Within r2SCAN, ScMnB4 in Pbam, no. 55 is found to have a largest spin moment within a sphere of 1.77 μB, a mean spin splitting in the top 1 eV of filled states of 0.050 eV, a mean spin splitting in the bottom 1 eV of empty states of 0.060 eV, a largest spin polarisation of a current of 31 % and a best other order less best altermagnet of 5.2 meV per magnetic atom.

Within r2SCAN, Zr2Co3Ge2 in R3m, no. 160 is found to have a largest spin moment within a sphere of 1.34 μB.

MoCoRu2 in P4/mmm, no. 123 was studied in r2SCAN, where its largest spin moment within a sphere equals 1.24 μB.

Experimentally, FeVO4 (P-1) has an ordered moment of 4.51 μB (for Fe, the largest of three sites, along the ellipse's major axis, at 2 K, by neutron diffraction). Within r2SCAN+U, triclinic FeVO4 in P-1 is found to have a largest spin moment within a sphere of 3.99 μB.

Rb3AgNi2Cl9 in P-3m1, no. 164 was studied in r2SCAN+U, where its largest spin moment within a sphere equals 1.60 μB.

Within r2SCAN+U, CoAlF5 in C2/m, no. 12 is found to have a largest spin moment within a sphere of 2.61 μB.

Ni2RhIr in I-4m2 was studied in r2SCAN, where its largest spin moment within a sphere equals 0.40 μB.

Within r2SCAN+rVV10, PuSbTe in P4/nmm is found to have a largest spin moment within a sphere of 4.97 μB.

PdNpCl6 in C2/m was studied in r2SCAN+rVV10, where its largest spin moment within a sphere equals 2.83 μB.

Within r2SCAN+U+rVV10, MnGeI4 in C2/m, no. 12 is found to have a largest spin moment within a sphere of 4.63 μB.

Within r2SCAN, LaFeRhSi2 in I-4m2, no. 119 is found to have a largest spin moment within a sphere of 1.91 μB.

Within r2SCAN+U, AgCu2RuF8 in P-1, no. 2 is found to have a largest spin moment within a sphere of 0.74 μB.

Within r2SCAN+rVV10, Cs2BaNp2S7 in I4/mmm, no. 139 is found to have a largest spin moment within a sphere of 2.26 μB.

Sc2Ti2BiSb in I4mm was studied in r2SCAN, where its largest spin moment within a sphere equals 1.21 μB and its best other order less best altermagnet equals -85 meV per magnetic atom.

manganese(II) carbodiimide (MnCN2) in R-3m, no. 166 was studied in r2SCAN, where its largest spin moment within a sphere equals 4.19 μB.

Within r2SCAN+U, Tl4PaU3O12 in Im-3m, no. 229 is found to have a largest spin moment within a sphere of 0.93 μB.

V2Fe5 in I4/mmm, no. 139 was studied in r2SCAN, where its largest spin moment within a sphere equals 2.83 μB.

Within r2SCAN, Ti3Sn in Pmmn, no. 59 is found to have a largest spin moment within a sphere of 0.90 μB and a best other order less best altermagnet of -14 meV per magnetic atom.

Within r2SCAN, YCoSb2 in P4/nmm, no. 129 is found to have a largest spin moment within a sphere of 1.31 μB.

Within r2SCAN, V2MoAl in P4/mmm, no. 123 is found to have a largest spin moment within a sphere of 1.16 μB and a best other order less best altermagnet of -32 meV per magnetic atom.

Rb2PbPuS4 in P2/m, no. 10 was studied in r2SCAN+rVV10, where its largest spin moment within a sphere equals 4.10 μB.

Within r2SCAN, Ce2Pt2Cd in P4/mbm, no. 127 is found to have a largest spin moment within a sphere of 0.85 μB and a best other order less best altermagnet of -40 meV per magnetic atom.

Ba2CaCu3O6 in P4/mmm, no. 123 was studied in r2SCAN+U, where its largest spin moment within a sphere equals 0.45 μB.

PuGa4 in Imma was studied in r2SCAN, where its largest spin moment within a sphere equals 5.00 μB.